Sr3Fe2O5 (Immm) by r²SCAN+rVV10 → cell volume per atom 14.3 Å^3/atom
Y₂OS₂ (P2₁/c, No. 14) by DFT-r2SCAN → cell volume per atom 19.3 Å^3/atom; vs experiment: volume = 19.20 Å³/atom (293 K, diffraction)
AgBiOSe (P4/nmm, No. 129) by vdW-DF-cx → cell volume per atom 18.6 Å^3/atom
KNiO₂ (C2/m, No. 12) by r²SCAN+rVV10 → cell volume per atom 11.5 Å^3/atom